Calculated properties

Calculations on TaTi3O8 (#65) with PET-OMat-S (machine-learned potential) yield a Voigt–Reuss–Hill shear modulus of 102.1 GPa and a VRH Young's modulus of 264.2 GPa.
Calculations on HfNiGe (#216) with MACE-MPA-0 (machine-learned potential) yield a Voigt–Reuss–Hill shear modulus of 74.26 GPa, a VRH Young's modulus of 191.5 GPa, an elastic stiffness constant C11 of 235.6 GPa, an elastic stiffness constant C12 of 109.3 GPa and an elastic stiffness constant C44 of 82.74 GPa.
With SevenNet-0 (machine-learned potential), we obtain for Al4PAs3 (Amm2) a Voigt–Reuss–Hill shear modulus of 36.74 GPa, a VRH Young's modulus of 95.08 GPa, a Poisson's ratio (Voigt–Reuss–Hill average) of 0.294, a Vickers hardness predicted by an empirical model of 5.548 GPa, an isotropic aggregate V_P of 6.163 km s⁻¹ and an aggregate shear-wave velocity V_S of 3.330 km s⁻¹.
With GGA-PBE, we obtain for LiNa2SbI6 (#83) a Voigt–Reuss–Hill shear modulus of 4.30 GPa, a VRH Young's modulus of 11.61 GPa, an elastic stiffness constant C11 of 13.63 GPa, an elastic stiffness constant C12 of 9.80 GPa and an elastic stiffness constant C13 of 9.69 GPa.
With MACE-MPA-0 (machine-learned potential), we obtain for ordered PtGe0.5Si0.5 (#26) a Voigt–Reuss–Hill shear modulus of 53.78 GPa and a VRH Young's modulus of 145.9 GPa.
Calculations on IrPd2NiSi4 (#6) with PET-OMat-S (machine-learned potential) yield a Voigt–Reuss–Hill shear modulus of 70.14 GPa and a VRH Young's modulus of 184.0 GPa.
In the lab, GaAs (F-43m) shows a Young's modulus of 119 GPa (single crystal) and a Poisson's ratio of 0.24. In the lab, GaAs (zincblende, F-43m) shows a shear modulus of 48.8 GPa (isotropic polycrystal average). Calculations on SC16 gallium(III) arsenide with DFT-LDA (remark: doubtful: the k-mesh, or the interpolation on it, may be too coarse) yield a Voigt–Reuss–Hill shear modulus of 28.91 GPa, a VRH Young's modulus of 76.71 GPa, an elastic stiffness constant C11 of 107.8 GPa, an elastic stiffness constant C12 of 56.67 GPa, an elastic stiffness constant C44 of 31.37 GPa and a Poisson's ratio (Voigt–Reuss–Hill average) of 0.327.
Calculations on lanthanum nitride (LaN) (#225) (on the lattice of PrN) with MACE-MPA-0 (machine-learned potential) yield a Voigt–Reuss–Hill shear modulus of 71.42 GPa, a VRH Young's modulus of 186.2 GPa, an elastic stiffness constant C11 of 256.9 GPa, an elastic stiffness constant C12 of 108.6 GPa, an elastic stiffness constant C44 of 69.66 GPa and a Poisson's ratio (Voigt–Reuss–Hill average) of 0.304.
Calculations on VNbCB (#160) with PET-OMAD-S (machine-learned potential) yield a Voigt–Reuss–Hill shear modulus of 154.0 GPa, a VRH Young's modulus of 385.3 GPa, an elastic stiffness constant C11 of 466.0 GPa, an elastic stiffness constant C12 of 154.8 GPa, an elastic stiffness constant C13 of 167.5 GPa and an elastic stiffness constant C33 of 411.5 GPa.
Calculations on ordered CoNiSi0.5Ge1.5 (#6) with PET-OMat-S (machine-learned potential) yield a Voigt–Reuss–Hill shear modulus of 57.14 GPa, a VRH Young's modulus of 151.9 GPa, a Poisson's ratio (Voigt–Reuss–Hill average) of 0.329, an isotropic aggregate V_P of 5.429 km s⁻¹, an aggregate shear-wave velocity V_S of 2.739 km s⁻¹ and a θ_D from the mean sound velocity of 387.7 K.
With MACE-MPA-0 (machine-learned potential), we obtain for Zn2HfSiO6 (R3) a Voigt–Reuss–Hill shear modulus of 28.47 GPa, a VRH Young's modulus of 79.49 GPa, an elastic stiffness constant C11 of 278.9 GPa, an elastic stiffness constant C12 of 121.6 GPa, an elastic stiffness constant C13 of 51.58 GPa and an elastic stiffness constant C33 of 186.5 GPa.
With DFT-LDA, we obtain for ordered FeSe0.5S0.5 (#26) a Voigt–Reuss–Hill shear modulus of 86.25 GPa and a VRH Young's modulus of 222.5 GPa.
Calculations on anti-Ruddlesden-Popper Ba4Sb2O (#139) with PET-OMat-S+D3(BJ) (machine-learned potential) yield a Voigt–Reuss–Hill shear modulus of 21.26 GPa, a VRH Young's modulus of 53.51 GPa, an elastic stiffness constant C11 of 74.81 GPa, an elastic stiffness constant C12 of 19.74 GPa, an elastic stiffness constant C13 of 20.69 GPa and an elastic stiffness constant C33 of 62.03 GPa.
As measured, Pd (Fm-3m) has a shear modulus of 48 GPa (fcc, 293 K), a Young's modulus of 123 GPa (polycrystal, 293 K), a C11 of 227.1 GPa (cubic, single crystal), a C12 of 175.2 GPa (280 K), a C44 of 71.7 GPa (at room temperature, on a single crystal) and a Poisson's ratio of 0.39 (polycrystal, 295 K). With SevenNet-0 (machine-learned potential), we obtain for palladium (Pd) a Voigt–Reuss–Hill shear modulus of 44.52 GPa, a VRH Young's modulus of 122.5 GPa, an elastic stiffness constant C11 of 192.3 GPa, an elastic stiffness constant C12 of 150.1 GPa, an elastic stiffness constant C44 of 72.93 GPa and a Poisson's ratio (Voigt–Reuss–Hill average) of 0.376.
With PBE+U+SOC, we obtain for LiCuIBr (P3m1) a Voigt–Reuss–Hill shear modulus of 8.94 GPa, a VRH Young's modulus of 23.83 GPa, an elastic stiffness constant C11 of 41.65 GPa, an elastic stiffness constant C12 of 21.54 GPa and an elastic stiffness constant C13 of 13.87 GPa.
Calculations on Ge2Si (#156) with GFN1-xTB (tight binding) yield a Voigt–Reuss–Hill shear modulus of 36.53 GPa, a VRH Young's modulus of 94.09 GPa, an elastic stiffness constant C11 of 127.5 GPa, an elastic stiffness constant C12 of 51.78 GPa and an elastic stiffness constant C13 of 42.98 GPa.
Calculations on Ge2SSe (P4/mmm) with PET-OMAD-S (machine-learned potential) yield a Voigt–Reuss–Hill shear modulus of 34.93 GPa, a VRH Young's modulus of 88.88 GPa, an elastic stiffness constant C11 of 110.5 GPa, an elastic stiffness constant C12 of 72.09 GPa, an elastic stiffness constant C13 of 12.57 GPa and an elastic stiffness constant C33 of 169.9 GPa.
With GGA-PBE, we obtain for BaLaCu2O6 (P4/mmm) a Voigt–Reuss–Hill shear modulus of 73.23 GPa, a VRH Young's modulus of 187.6 GPa, an elastic stiffness constant C11 of 239.3 GPa, an elastic stiffness constant C12 of 98.57 GPa, an elastic stiffness constant C13 of 91.86 GPa and an elastic stiffness constant C33 of 239.7 GPa.
With MACE-MPA-0+D3(BJ) (machine-learned potential), we obtain for ScGaO3 (Pm-3m) a Voigt–Reuss–Hill shear modulus of 72.04 GPa, a VRH Young's modulus of 192.9 GPa, an elastic stiffness constant C11 of 334.4 GPa, an elastic stiffness constant C12 of 132.4 GPa, an elastic stiffness constant C44 of 57.30 GPa and a Poisson's ratio (Voigt–Reuss–Hill average) of 0.339.
With PET-OMat-S (machine-learned potential), we obtain for LuCo2SnGe (#107) a Voigt–Reuss–Hill shear modulus of 48.03 GPa, a VRH Young's modulus of 125.4 GPa, an elastic stiffness constant C11 of 156.3 GPa, an elastic stiffness constant C12 of 85.45 GPa, an elastic stiffness constant C13 of 81.34 GPa and an elastic stiffness constant C33 of 156.5 GPa.
Calculations on Li2CoCuO4 (#119) with PET-OMat-S (machine-learned potential) yield a Voigt–Reuss–Hill shear modulus of 73.91 GPa, a VRH Young's modulus of 182.4 GPa, an elastic stiffness constant C11 of 213.5 GPa, an elastic stiffness constant C12 of 86.55 GPa, an elastic stiffness constant C13 of 72.46 GPa and an elastic stiffness constant C33 of 154.7 GPa.
Calculations on Hg2SSe (P-4m2) (on the lattice of Cd2SSe) with GGA-PBEsol yield a Voigt–Reuss–Hill shear modulus of 11.83 GPa, a VRH Young's modulus of 33.43 GPa, an elastic stiffness constant C11 of 87.91 GPa, an elastic stiffness constant C12 of 44.33 GPa, an elastic stiffness constant C13 of 59.04 GPa and an elastic stiffness constant C33 of 73.02 GPa.
Calculations on Cd2PbGeO6 (#146) with PET-OMat-S (machine-learned potential) yield a Voigt–Reuss–Hill shear modulus of 60.26 GPa, a VRH Young's modulus of 156.0 GPa, an elastic stiffness constant C11 of 245.9 GPa, an elastic stiffness constant C12 of 115.2 GPa, an elastic stiffness constant C13 of 71.31 GPa and an elastic stiffness constant C33 of 168.3 GPa.
Calculations on CsGeBrI2 (#123) (on the lattice of CsGeClI2) with PET-MAD-S 1.6 (machine-learned potential) yield a Voigt–Reuss–Hill shear modulus of 13.71 GPa, a VRH Young's modulus of 34.91 GPa, an elastic stiffness constant C11 of 47.64 GPa, an elastic stiffness constant C12 of 6.33 GPa, an elastic stiffness constant C13 of 13.74 GPa and an elastic stiffness constant C33 of 76.29 GPa.